{"formula": "Ag3AsSe4", "sg": "#215", "xc": "SevenNet-l3i5 (machine-learned potential)", "E_form [eV atom⁻¹]": -0.07}
{"formula": "RbAlTe2", "sg": "#140", "xc": "evGW@r2SCAN", "computed lowest direct bandgap [eV]": 3.621}
{"formula": "Hf2Ge", "sg": "#140", "case": "[110] axis strained uniaxially by -0.5%", "xc": "HSE06", "density of states within about 0.2 eV of the Fermi energy [states/eV per atom]": 0.347, "elastic strain energy [meV per atom]": 0.390, "uniaxial normal stress (compression negative) [GPa]": -1.077}
{"formula": "Sr3Se2Te", "sg": "#164", "xc": "PBEsol+D3", "average electron effective mass [m₀]": 0.35}
{"formula": "chalcopyrite ZnSiN2", "case": "under biaxial strain of +2% in the (110) plane", "xc": "PET-OMat-S (machine-learned potential)", "volume [A^3/atom]": 10.8}
{"formula": "CsKTiF6", "sg": "#149", "xc": "PET-MAD-S 1.6 (machine-learned potential)", "C44 [GPa]": 8.80, "Hill-averaged Poisson ratio": 0.361, "aggregate compressional wave velocity V_P [km/s]": 3.014, "isotropic aggregate V_S [km/s]": 1.405, "θ_D from the mean sound velocity [K]": 169.0}
{"formula": "Ta5Zr", "sg": "#65", "case": "fixed Ta5Nb cell", "xc": "r2SCAN", "lowest optical-branch frequency at the BZ center (negative for an imaginary mode) [cm^-1]": 50.09}
{"formula": "BaCaAg2Te2F2", "sg": "#99", "xc": "r2SCAN-L", "volume [A^3/atom]": 23.0}
{"formula": "w-BN", "case": "[11-20] axis strained uniaxially by +2.4%", "xc": "DD-r2SCANH", "computed lowest direct bandgap [eV]": 10.45, "observed": "BN (hexagonal (layered), P63/mmc): smallest direct gap 6.42 eV (film, 300 K, photocurrent excitation spectroscopy)"}
{"formula": "AuSeCl", "sg": "#2", "xc": "optB86b-vdW", "remark": "doubtful", "hole effective mass m_h* harmonically averaged over directions [m₀]": 1.565}
{"formula": "AlB5N6", "sg": "P3m1", "case": "at 2.5 GPa", "xc": "r2SCAN-L", "computed band gap E_g [eV]": 3.71}
{"formula": "Nb3MoRu2", "sg": "#65", "case": "under biaxial strain of +0.75% in the (001) plane", "xc": "r2SCAN", "first-shell Nb bond distance (max.) [Å]": 3.171, "lattice strain perpendicular to the (001) planes [%]": -0.653}
{"formula": "YRuCu", "sg": "#74", "xc": "PBEsol", "density of states within about 0.2 eV of the Fermi energy [states/eV per atom]": 0.625, "isotropic shear modulus μ (Hill approximation) [GPa]": 51.46, "Hill-averaged Young's modulus [GPa]": 137.9, "Hill-averaged Poisson ratio": 0.340, "aggregate compressional wave velocity V_P [km/s]": 4.999, "isotropic aggregate V_S [km/s]": 2.463}
{"formula": "Ta2WVC4", "sg": "#65", "xc": "MACE-MPA-0 (machine-learned potential)", "E_form [eV atom⁻¹]": -0.39}
{"formula": "Ba2Au2In", "sg": "#71", "xc": "HSE06", "volume [A^3/atom]": 31.3}
{"formula": "ScIn2GaN4", "sg": "#12", "case": "under biaxial strain of +1.5% in the (010) plane", "xc": "PET-MAD-S 1.6 (machine-learned potential)", "volume [A^3/atom]": 11.7}